First-principles data

## alpha-Li2O, biaxial ε∥ = -3%, (110) plane
r²SCAN results
V/N: 7.6 Å³/atom
measured: unstrained Li2O (Fm-3m): volume = 8.18 Å³/atom (diffraction)

## Sr4TiSnO8 [C2/m]
SevenNet-0 (machine-learned potential) results
ΔHf: -2.76 eV/atom